Si6C5Ge (Pmm2) by PBEsol -> unit-cell parameter a 3.106 Å, lattice constant b 9.869 Å, cell parameter along the c axis 4.537 Å
In3GaAl2P6 (P-4m2), neutral indium on the aluminum site (In_Al), 24-atom cell, chemical potentials of the pure elements by MACE-MPA-0 (machine-learned potential) -> formation energy 0.85 eV
Sn2S3Te (P3m1), chlorine substitutional on sulfur (Cl_S) (site 2 of 3), substituted fraction x = 1/12 by rev-vdW-DF2 -> near-Fermi-level density of states (DOS, window half-width ≈ 0.4 eV) 0.425 states/eV per atom
InVC2 (P63mc), (10-10) surface, 5.9 Å film by PBEsol -> calculated band-gap energy 0.24 eV
SnHf2SiO8 (P-1) by PBE -> heat of formation -2.66 eV per atom
α-NaHg by LDA (remark: doubtful: it includes the strain energy of another functional's geometry) -> heat of formation -0.23 eV per atom [lab value: formation enthalpy = -42.6 kJ/mol (298 K)]
Au2In2SnSb (Amm2) by PBEsol (remark: doubtful) -> mixing enthalpy with respect to Amm2 AuInSn and Amm2 AuInSb 6.242 meV per atom
ZrSeTe (P3m1), 2D sheet, 1 layer thick by LDA -> near-Fermi-level density of states (DOS, window half-width ≈ 0.2 eV) 0.272 states/eV per atom
ThOs2Si2(100) surface (I4/mmm), film 6.3 angstroms in thickness by PBEsol -> E_surf 2.56 J m-2
AuCu3-type YSn3 (Pm-3m) by PBEsol -> heat of formation -0.52 eV per atom [lab value: formation enthalpy = -209.2 kJ/mol (calorimetry)]
NiSb2 (nickel diantimonide) (Pnnm), (010) surface, film 9.5 angstroms in thickness by LDA -> E_surf 1.02 J m-2
Ga6Te3SeS2, neutral Ga vacancy (next to 1 Ga and 3 Te) in a sheet, 36-atom cell by PW91 -> calculated largest spacing between adjacent energy levels near the Fermi level 0.691 eV, calculated energy separation between the highest filled and lowest empty states 0.000 eV
rhombohedral germanium(II) telluride, at a (0001) biaxial strain of -1.5% by PBEsol -> unit-cell parameter a 4.100 Å, cell parameter along the c axis 10.62 Å [lab value: unstrained GeTe (R3m): a = 4.163 Å (powder X-ray diffraction)]
RhAl3(110) surface (P4/mmm), film 4.0 angstroms in thickness by LDA -> near-Fermi-level density of states (DOS, window half-width ≈ 0.2 eV) 0.579 states/eV per atom
Cu3In2AlO6(100) surface (C2/m), film 21.1 angstroms in thickness by SCAN -> E_vac − E_VBM 5.93 eV
FeSi-type chromium monosilicide(001) surface, film 9.1 angstroms in thickness by PBEsol (remark: doubtful) -> mean NN distance 2.312 Å, slab thickness d between the centres of the outermost atoms 7.715 Å, minimum interatomic distance 2.226 Å
InSbTe3, lead substitutional on antimony (Pb_Sb) in a sheet, dopant: Pb, 25% by PBE+D3(BJ) (remark: doubtful) -> near-Fermi-level density of states (DOS, window half-width ≈ 0.4 eV) 0.263 states/eV per atom
Y2PCl3 (P4/mmm), Si substituting for P, 1 in 4 by r²SCAN -> unit-cell parameter a 5.576 Å, cell parameter along the c axis 5.274 Å, average distance from the impurity site to the 4 nearest atoms 2.906 Å, relative change in volume per atom 1.266 %
Sr3Ca5 (I4/mmm) by MACE-MPA-0 (machine-learned potential) -> polycrystalline transverse sound velocity 1.769 km/s, θD from elastic constants 163.6 K
α-Ga2O3 (R-3c), (0001) surface, 6.7 Å film by PBE (remark: doubtful: it includes the strain energy of another functional's geometry) -> E_surf 1.52 J m-2
Y2TaNbO8 (C2), neutral oxygen interstitial (O_i), simulation box of 24 atoms by PBE0@PBE -> calculated largest spacing between adjacent energy levels near the Fermi level 6.064 eV, calculated energy separation between the highest filled and lowest empty states 6.064 eV
β-trisilicon tetranitride(0001) surface (P63/m), film 5.8 angstroms in thickness by AM05 (remark: doubtful: it includes the strain energy of another functional's geometry) -> E_surf 2.82 J m-2 [lab value: Si3N4 (phase not stated): mean surface energy = 1.8 J/m² (powder, clean, not oxidised)]
B2 LuAu(110) surface, film 14.8 angstroms in thickness by r²SCAN -> E_surf 1.17 J m-2
YBi2O4Br (P4/mmm), sulfur substitutional on bromine (S_Br), substituted fraction x = 1/4 by PBEsol -> substitution energy E_sub 2.49 eV